Computed values

r2SCAN gives InBr [#63] an ε$_{inf}$ of 6.84. As measured, it has an electronic permittivity of 6.5. OFR2 gives FeSi-type MnSi a volume of 11.2 A^3/atom. Experimentally, it has a volume of 11.82 Å³/atom (diffraction). r2SCAN predicts that KTaO$_{3}$ [#221] has a calculated band gap of 2.61 eV. In experiments on it, the band gap is 3.5 eV (powder, diffuse reflectance). PBE+U gives Ba$_{2}$BiFeS$_{5}$ [#62] a calculated minimum vertical gap between the valence and conduction bands of 1.26 eV. In experiments on it, the band gap is 1.28 eV (orthorhombic Pnma, powder, UV-vis-NIR absorption).